Computed values

| formula | symmetry | system | observed | method | remark | result |
|---|---|---|---|---|---|---|
| monoclinic Na2MgGeO4 | C2/m | +3% biaxial strain in the (001) plane | - | PET-OMAD-S (machine-learned potential) | - | volume per atom 10.8 Å^3/atom |
| monoclinic W2MoS3Se3 | Cm | -0.75% biaxial strain in the (001) plane | - | PBE+D3(BJ) | - | lattice parameter a 16.59 Å; lattice parameter b 3.193 Å; unit-cell parameter c 6.522 Å; volumetric mass density 7.976 g cm⁻³; mean nearest-neighbour distance 2.442 Å; minimum distance from S to its nearest neighbors 2.400 Å |
| ordered BiInSe0.5Te2.5 | - | sheet | - | PBE0@PBE | - | calculated min. direct gap 1.811 eV |
| rhombohedral HfSiC2 | R3m | on the lattice of TiSiC2 | - | PBE | - | hole effective mass mh* harmonically averaged over directions 1.053 m_0 |
| zinc-blende CdS | F-43m | - | - | PBEsol | - | energy relative to wurtzite 0.79 meV/atom |
| GeSiN2O | Cc | +2% uniaxial strain along [010], other dimensions held | - | PBEsol | - | mean nearest-neighbour distance 1.701 Å; minimum distance from Ge to its nearest neighbors 1.767 Å; distance from germanium to the furthest atom in its first coordination sphere 1.842 Å |
| HfSnS2Se2 | - | sheet, +1.5% biaxial strain in its plane | - | HSE06 | - | E_vac − E_VBM 6.40 eV |
| cubic Li3Bi | Fm-3m | - | formation enthalpy -230 kJ/mol, or -0.596 eV/atom | MS2 | doubtful: it includes the strain energy of another functional's geometry | formation energy -0.55 eV/atom |
| trigonal CaZn2Sb2 | P-3m1 | at 6 GPa | CaZn2Sb2 (P-3m1) at ambient pressure: volume 25.50 Å³/atom (diffraction) | PET-OMat-S (machine-learned potential) | - | volume per atom 23.4 Å^3/atom |
| WMoPt2 | Pm | +1.5% uniaxial strain along [001] | - | PBE | - | near-Fermi-level density of states (DOS, window half-width ≈ 0.2 eV) 0.774 states/eV per atom |
| orthorhombic Al2GeO5 | Pnma | - | - | MACE-MPA-0+D3(BJ) (machine-learned potential) | - | polycrystalline shear modulus in the Voigt-Reuss-Hill approximation 78.10 GPa; isotropic Young's modulus in the Voigt–Reuss–Hill (VRH) scheme 199.4 GPa; Poisson's ratio (Hill) 0.276; polycrystalline P-wave velocity 8.107 km/s; polycrystalline transverse sound velocity 4.508 km/s; Debye temperature ΘD from the average sound velocity 668.9 K |
| 1T-PtSe2 | P-3m1 | - | - | PBE+D3(BJ) | - | near-Fermi-level density of states (DOS, window half-width ≈ 0.2 eV) 0.245 states/eV per atom; Fermi velocity averaged over the Fermi surface 4.599 10⁵ m/s |
| orthorhombic AuAg2In2 | Aea2 | - | - | PBEsol | - | volume per atom 20.6 Å^3/atom |
| trigonal Ti3CN2 | P-3m1 | - | - | PBE | - | formation energy -1.48 eV/atom |
| monoclinic ordered Bi2Te1.5S0.5Se | Pm | -3% uniaxial strain along [001] | - | HSE06@PBE | - | calculated E_gap 0.77 eV |
| orthorhombic ordered Sc0.75Al0.25N | Pmmm | - | - | PBEsol | - | volumetric mass density 4.302 g cm⁻³; mean nearest-neighbour distance 2.156 Å; lattice parameter a 3.089 Å; lattice parameter b 4.417 Å; unit-cell parameter c 6.165 Å; mean distance between the aluminum site and the 6 closest atoms 2.148 Å |